We ran r2SCANh on Be4In5Ir3S16 (R-3m) and found that its E_form is -0.77 eV/atom.
When hexagonal iridium monoboride (P63/mmc) is calculated with DFT (r2SCAN), the E_form is -0.16 eV/atom.
When monoclinic indium tribromide (P21/c) is calculated with r2SCAN+rVV10, the E_form is -0.91 eV/atom. Experimentally, InBr3 (C2/m) has a formation enthalpy of -428.8 kJ/mol (at 298 K).
We ran r2SCAN+rVV10 on rhombohedral K2LiDyCl6 (R3) and found that its E_form is -2.42 eV/atom.
We ran DFT (r2SCAN) on cubic platinum (Fm-3m) (NM calculation) and found that its E_form is 0.00 eV/atom.
When monoclinic La2NbReN6 (Pc) is calculated with r2SCAN+rVV10, the E_form is -1.22 eV/atom.
When orthorhombic BaYCuS3 (Cmcm) is calculated with r2SCANh, the E_form is -2.04 eV/atom.
When orthorhombic YUO4 (Fddd) is calculated with DFT-PBE, the E_form is -3.44 eV/atom.
When hexagonal FrCsSe2 (P63/mmc) is calculated with DFT (r2SCAN), the E_form is -1.10 eV/atom.
We ran DFT-PBE on monoclinic Ac2O(CN2)2 (C2/c) and found that its E_form is -1.27 eV/atom.
When trigonal MnAuSn2 (P-3m1) is calculated with DFT (r2SCAN), the E_form is -0.11 eV/atom.
When triclinic (PBr3)(POCl3) (P-1) is calculated with r2SCAN+D4, the E_form is -0.87 eV/atom.